double perovskite Sr2AlTaO6 (Fm-3m), Zn substituting for Ta, 1 in 4 by r²SCAN (remark: doubtful) -> total magnetic moment per cell 3 Bohr magnetons
argyrodite Li₆PO₅Cl by r²SCAN -> a 8.207 Å [lab value: a = 8.223 Å (X-ray diffraction)]
In₄BiSb₃ (P4̄3m) by GAM -> excess enthalpy over a mechanical mixture of F4̄3m InSb and F4̄3m InBi 6.413 meV atom⁻¹
BaCaRu2O6 (Pmn21) by PBEsol -> average distance from Ba to its 8 nearest neighbors 2.684 Å
Nb5Ru6Pt (C2/m), Ta substituting for Nb (site 3 of 3), 1 in 10 by vdW-DF2 -> substitution energy -0.25 eV
Fe₂Pt₃Ni₃ (F222), neutral Ni_Pt defect (next to 4 Fe, 4 Ni and 4 Pt), calculated in a cell of 32 atoms by r²SCAN -> density of electronic states g(E) within roughly 0.4 eV on either side of the Fermi level 0.636 states/eV per atom, spin polarization near the Fermi level -58.44 %, total magnetic moment per cell 41.67 Bohr magnetons, maximum local spin moment 3.429 Bohr magnetons
Zr₄V₂C₃N₃ (P3m1), neutral Va_C defect (site 2 of 3), 36-atom supercell, elemental reference states by PET-OMat-S (machine-learned potential) -> formation enthalpy 1.18 eV
Hf₆VAs₂ (P31m), Nb_Hf defect (12-fold site), site fraction 1/18 by PET-MAD-S 1.6 (machine-learned potential) -> substitution energy 0.01 eV
Ta₃In₂Se₆ (R32), (101̄1) facet, 5.0 Å thick film by PBEsol (remark: doubtful) -> work function φ 4.37 eV
KMnCl3 (P4/mbm) by PBEsol (remark: not the ground state) -> bulk modulus K 37 GPa
Co₅Pd (P3̄m1), (101̄0) facet, 4.4 Å thick film by PBEsol+DMFT -> maximum PM-phase persistent d-shell moment 1.711 Bohr magnetons, instantaneous d-shell moment (maximum over sites) 1.913 Bohr magnetons, mass enhancement m*/m 4.312
VW₃CN₃ (P3m1), neutral Va_W defect (site 1 of 3), calculated in a cell of 32 atoms by r²SCAN -> density of electronic states g(E) within roughly 0.4 eV on either side of the Fermi level 0.374 states/eV per atom
barium titanate (Amm2), Mo_Ti defect, site fraction 1/8 by HSE06 -> computed largest Eg near the Fermi energy 1.740 eV, computed E_LUMO − E_HOMO 1.038 eV, total magnetic moment per cell 2 Bohr magnetons, maximum local spin moment 1.150 Bohr magnetons [lab value: undoped BaTiO3 (phase not stated): band gap = 3.41 eV (polycrystal, thermal gap extrapolated to 0 K from high-temperature redox enthalpies, high-temperature equilibrium conductivity)]
SrMgIn2Al (I-4m2) by PBEsol -> density of electronic states g(E) within roughly 0.4 eV on either side of the Fermi level 0.281 states/eV per atom
AcCuTeO₆ (P312) by PBEsol -> modulus of rigidity (Hill average) 49.34 GPa, Hill-averaged Young's modulus 131.2 GPa, second-order elastic constant C11 212.0 GPa, second-order elastic constant C12 107.4 GPa, second-order elastic constant C13 88.96 GPa, second-order elastic constant C33 173.6 GPa
stannite Ag₂CdGeSe₄, (100) facet, 11.7 Å thick film by HSE06 -> electron affinity (EA) 4.90 eV
LaRhGa₃ (I4mm), (100) facet, 8.6 Å thick film by HSE06 -> work function φ 3.92 eV
Zr₃MoRh₂ (P4/mmm), neutral Mo_Zr defect (8-fold site), 24-atom supercell, elemental reference states by HSE06 (remark: doubtful: it includes the strain energy of another functional's geometry) -> formation enthalpy 3.32 eV
Sc₅Si₃ (I4/mcm), (101) facet, 9.5 Å thick film by HSE06 (remark: doubtful: it includes the strain energy of another functional's geometry) -> surface energy 1.34 J/m²
Fr₂CuF₅ (P4/mmm), neutral v_F defect (5-fold site), 32-atom supercell, elemental reference states by PBEsol (remark: doubtful: the cell isn't fully relaxed) -> formation enthalpy 1.55 eV
Ag₂Cu₃ (P4/mmm), (100) facet, 6.9 Å thick film by r²SCAN -> average nearest-neighbor distance ⟨dNN⟩ 2.516 Å, film thickness (nucleus to nucleus) 5.656 Å, minimum nearest-neighbour distance 2.373 Å
rubidium molybdate (C2/m), Cl_O defect (site 1 of 3), site fraction 1/16 by LDA -> total magnetic moment per cell 1 Bohr magnetons, maximum local spin moment 0.595 Bohr magnetons
2H-niobium diselenide, I_Se defect, site fraction 1/16 by LDA (remark: doubtful: the cells may differ in a second way, such as a distortion that only some of them made, so their differences needn't come from the stated change) -> density of electronic states g(E) within roughly 0.4 eV on either side of the Fermi level 0.617 states/eV per atom
Zn₄C₄PN₇ (P1) by r²SCAN -> me* 1.32 m₀
BiGaO3 (P21/c), (001) surface, 7.5 Å film by mBEEF -> electron affinity (EA) 2.59 eV
ordered In₀.₆Al₀.₄P (Cm) by HSE06 -> computed Eg^dir 2.271 eV [lab value: In0.6Al0.4P (alloy, P63mc): band gap = 2.23 eV (nanostructure, 300 K, photoluminescence)]
ordered Hf₀.₅Ti₁.₅CN (P4mm), (110) facet, 6.5 Å thick film by r²SCAN -> surface energy 1.48 J/m²
Mo₆PtNi (P4/mmm) by r²SCAN -> a 3.914 Å, c 7.746 Å
Hf₂As (P4/nmm) by MS-B86bl -> volume per atom 18.9 Å³/atom
Ag₇Al (I4/mmm), (100) facet, 10.1 Å thick film by HSE06 (remark: doubtful: it includes the strain energy of another functional's geometry) -> surface energy 0.94 J/m²
W4Mn (I4/m), (100) surface, 10.3 Å film by HISS -> total magnetic moment per atom 0.64 μB per atom
RuSn₂ (I4/mcm), Bi_Ru defect, site fraction 1/8 by r²SCAN -> a 6.502 Å, c 5.888 Å, average distance from the dopant site to its 10 nearest neighbors 3.039 Å, relative change in volume per atom 5.650 %